crystal; space group; case; functional; remark; result; measured
ordered Sn0.5Ge0.5O; Pc, #7; -0.5% biaxial strain in the (010) plane; DD-RSH-CAM; -; "calculated Eg^dir 3.238 eV; median photon energy hν for optical transitions 5.968 eV"; -
Ag6Ge2O7; P2_1, #4; +2% uniaxial strain along [001], other dimensions held; HSE; -; "calculated Eg^dir 1.433 eV; strain energy per atom 1.193 meV atom⁻¹; axial stress under uniaxial loading (tensile positive) 1.268 GPa"; -
HfAg3NaTe4; P-43m, #215; -; sX-LDA; -; calculated Eg^dir 2.645 eV; -
Ag5S2Cl; C2/m, #12; -; HSE; -; "calculated Eg^dir 3.003 eV; hole effective mass (harmonic mean over directions) 0.845 m0"; -
PdS2Br6; P-1, #2; at 2 GPa; LDA; -; calculated Eg^dir 0.896 eV; -
AuS2TaO7; Cmcm; -; evGW@r2SCAN; -; "calculated Eg^dir 4.095 eV; median photon energy hν for optical transitions 10.48 eV"; -
BaSb3; P2_1/c, #14; -; B1WC; -; calculated Eg^dir 1.298 eV; -
NbTaAl2O8; Pnc2, #30; at 12 GPa; WC; -; calculated Eg^dir 3.060 eV; -
AuRb2Cs3SbP; R3m, #160; -; HSE; -; "calculated Eg^dir 1.887 eV; hole effective mass (harmonic mean over directions) 1.017 m0"; -
InGaAlSb3; Cm; -3% uniaxial strain along [001]; TPSSh; doubtful: the k-mesh, or the interpolation on it, may be too coarse; calculated Eg^dir 0.877 eV; -
SnZn2Ag4SiO8; P1, #1; -2.4% biaxial strain in the (100) plane; GW (G0W0@r2SCAN); -; calculated Eg^dir 1.480 eV; -
C6H20Cl2N2O10; C2/c, #15; at 6 GPa; PBEsol+D3(BJ); -; calculated Eg^dir 6.036 eV; -
SrCaY4O8; F-43m; -; DD-r2SCANH; -; calculated Eg^dir 6.906 eV; -
CdK2SiTe4; Fmm2, #42; +2.25% biaxial strain in the (010) plane; LDA; -; calculated Eg^dir 0.775 eV; -
cinnabar CdTe; P3121; +3% shear strain between [11-20] and [1-100]; HSE; -; calculated Eg^dir 1.100 eV; unstrained CdTe (F-43m): band gap = 1.4 eV (298 K, direct)
CaNiCl4; I4/mcm; -; AM05; doubtful: the gap is so narrow that the bands may be crossed or inverted; calculated Eg^dir 0.086 eV; -
willemite-type Zn2GeO4; -; -3% uniaxial strain along [0001], other dimensions held; r2SCAN+D3(BJ); -; calculated Eg^dir 2.837 eV; unstrained Zn2GeO4 (R-3): band gap = 4.68 eV
V2SrBa2O8; R-3m, #166; -; evGW0@PBEsol; -; calculated Eg^dir 6.919 eV; -
GeSi5; C222, #21; -; GW (G0W0@HSE06); -; calculated Eg^dir 1.253 eV; -
MgSrSSe; R3m, #160; -; HSE; -; calculated Eg^dir 3.659 eV; -
C28H16N2; C2/c; at 3 GPa; r2SCAN+D3(BJ); -; calculated Eg^dir 1.570 eV; -
RbLiZrF6; P312; -; r2SCANh; -; calculated Eg^dir 8.938 eV; -
ordered Mg0.8Hg0.2Se; R-3m, #166; on the lattice of Mg4HgS5; LDA; -; calculated Eg^dir 0.768 eV; -
ordered GaSe0.75S0.25; P6_3mc, #186; +2.4% uniaxial strain along [1-100], other dimensions held; EV93; -; calculated Eg^dir 1.371 eV; -
AlAgSiSe4; I-4, #82; -; v2-sregTM; -; calculated Eg^dir 2.550 eV; -
Al4In2As3P3; P3m1, #156; -0.75% biaxial strain in the (0001) plane; HSE; -; "calculated Eg^dir 1.870 eV; hole effective mass (harmonic mean over directions) 0.296 m0; strain energy per atom 1.428 meV atom⁻¹; average in-plane stress (tensile positive) -1.245 GPa"; -
LaBaS2F; P4/nmm, #129; on the lattice of BaLaSe2F; MN15; -; calculated Eg^dir 2.957 eV; -
NbGaSr2O6; I4/m, #87; -; r²SCAN; -; calculated Eg^dir 3.881 eV; band gap = 3.8 eV (powder, diffuse reflectance)
ScO2; C2/m; -1.2% biaxial strain in the (001) plane; HSE12; -; "calculated Eg^dir 5.946 eV; strain energy per atom 3.261 meV atom⁻¹; average in-plane stress (tensile positive) -4.248 GPa"; -
C4H6O2Se2; P-1, #2; -; r2SCAN+D4; -; calculated Eg^dir 2.076 eV; -
BiInCs2Br6; Fm-3m, #225; -2% biaxial strain in the (001) plane; GW (G0W0@r2SCAN); -; calculated Eg^dir 1.373 eV; -
NaHS; P2_1/m, #11; on the lattice of NaHSe; DD-PBE0; -; calculated Eg^dir 5.308 eV; -